Sn3Si6C [Imm2] by optB86b-vdW -> theoretical bandgap energy 0.0 eV
CdHg3S2Te2 [R3m] by B3LYP -> theoretical bandgap energy 0.0 eV
C9H8BrNS [P-1] by HSE06+D3 -> theoretical bandgap energy 3.0 eV
germanium [P43212], -0.5% biaxial strain in the (001) plane by optB88-vdW -> theoretical bandgap energy 0.5 eV
hcp platinum by DFT-HSE06 -> theoretical bandgap energy 0.0 eV [experimental value: Pt (Fm-3m): band gap = 0 eV (a metal, no gap)]
strontium zinc oxide [R-3m], +2% biaxial strain in the (10-10) plane, other dimensions held by r²SCAN+D3(BJ) -> theoretical bandgap energy 2.7 eV [experimental value: SrZnO2 (Pnma): band gap = 3.95 eV (nanostructure, optical absorption edge)]
C18H4I4N4S4 [P-1], at 4 GPa by M06-HF -> theoretical bandgap energy 6.8 eV
Hf2ZrSnTe6S2 [P2/m] by rev-vdW-DF2 -> theoretical bandgap energy 0.0 eV
Ti6IrCo [I4/mmm], +6.75% shear strain between [110] and [001] by DFT-r2SCAN -> theoretical bandgap energy 0.0 eV
tungsten diselenide [P-6m2], at 4 GPa by r²SCAN+D3(BJ) -> theoretical bandgap energy 1.2 eV [experimental value: WSe2 (P-6m2): optical gap = 1.66 eV (film, 1 layer, 300 K, micro-photoluminescence)]
Ni7Ge [P-6m2], +3.6% biaxial strain in the (0001) plane by HISS -> theoretical bandgap energy 0.0 eV
Sn4Se3Te, sheet, +2.25% biaxial strain in its plane by GW (G0W0 from r²SCAN) -> theoretical bandgap energy 2.3 eV
ScGaAl2O6 [P-3m1], on the lattice of ScInAl2O6 by DFT-HSE06 -> theoretical bandgap energy 4.5 eV
Pd7Al3 [C2/m], -2.4% biaxial strain in the (010) plane by vdW-DF-cx -> theoretical bandgap energy 0.0 eV
C14 TiCr2, -1% biaxial strain in the (0001) plane by HISS -> theoretical bandgap energy 0.0 eV
Cs2CdPb [Cmcm] by DFT-HSE06 -> theoretical bandgap energy 0.6 eV